Computed values

| Crystal | Symmetry | observed | Theory | Result |
|---|---|---|---|---|
| NbRhIr₂ | P4/mmm, #123 | - | DFT-r2SCAN | theoretical density 16.39 g/cm^3; formation energy with respect to competing phases -3 meV atom⁻¹; energy of cohesion 7.18 eV atom⁻¹; Fermi-level density of states 0.37 per eV per atom |
| Li4SiB | R-3m | - | DFT-PBE | calculated bandgap energy 0.00 eV |
| PbO | R3m, #160 | PbO (P4/nmm): smallest direct gap 2.84 eV (300 K, optical absorption) | DFT-HSE06 | calculated smallest valence-to-conduction band separation at the same k-point 0.76 eV |
| CuPF₆ | R3̄, #148 | - | DFT-HSE06 | calculated bandgap energy 3.82 eV |
| Ti₃MoAl₂(001) surface | I4/mmm, #139 | - | DFT-r2SCAN | surface energy 1.99 J/m^2 |
| WCl₃ | P6₃/mcm, #193 | - | r²SCAN+U+rVV10 | theoretical density 4.77 g/cm^3; formation energy with respect to competing phases 39 meV atom⁻¹ |
| Li₂EuSiO₄ | I4̄2m, #121 | - | r²SCAN+rVV10 | calculated smallest valence-to-conduction band separation at the same k-point 1.12 eV |
| perovskite YTiO₃ | Pnma, #62 | band gap 1.0 eV (Mott gap, approximate) | HSE06+D3 | calculated bandgap energy 2.05 eV |